First-principles data

Formula & Symmetry & Case & Method & Remark & Calculated minimum direct band gap [eV] & measured \\
\hline
In$_3$BN$_4$ & P3m1 & - & DFT (PBEsol) & doubtful: the gap is so narrow that the bands may be crossed or inverted & 0.126 & - \\
SnO$_2$ & P3$_2$21 & - & DFT-LDA & - & 1.477 & SnO2 (P42/mnm): band gap = 3.6 eV (bulk) \\
Mg$_3$SeTe$_2$ & P3m1 & under biaxial strain of +1% in the (0001) plane & DFT (PBEsol) & - & 1.823 & - \\
AuCuO & Cmme & - & GW (G0W0 from PBE) & doubtful: the step to a band edge, which was taken from another method's bands, may not hold here & 0.351 & - \\
Pb$_2$SSe & R$\bar{3}$m & under biaxial strain of +1% in the (0001) plane & DFT (PBEsol) & doubtful: the gap is so narrow that the bands may be crossed or inverted & 0.205 & unstrained PbS0.5Se0.5 (alloy, Fm-3m): band gap = 0.33 eV (300 K) \\
PbZnSSe & R3m & - & DFT (PBE) & - & 1.586 & - \\
ScZnAlC$_2$ & P$\bar{4}$m2 & at a pressure of 4.5 GPa & DFT (PBE) & - & 0.575 & - \\
ZnTe & P6$_3$mc & +1.5% uniaxial deformation along [11$\bar{2}$0], cell otherwise fixed & DFT (PBEsol) & - & 1.192 & unstrained ZnTe (F-43m): band gap = 2.26 eV (bulk) \\
BaPbSn$_2$O$_6$ & Cm & - & r2SCAN meta-GGA & - & 2.497 & - \\
Pb$_3$Zr$_2$HfO$_9$ & Pm & - & DFT (PBE) & - & 2.871 & - \\
GeBr$_4$ & P$\bar{4}$3m & under biaxial strain of +3% in the (001) plane & HSE06@PBE & - & 3.688 & - \\
α-Rh$_2$O$_3$ & - & under biaxial strain of +1% in the (10$\bar{1}$0) plane & revTPSS & - & 1.035 & unstrained Rh2O3 (III, Pbca): band gap = 1.2 eV \\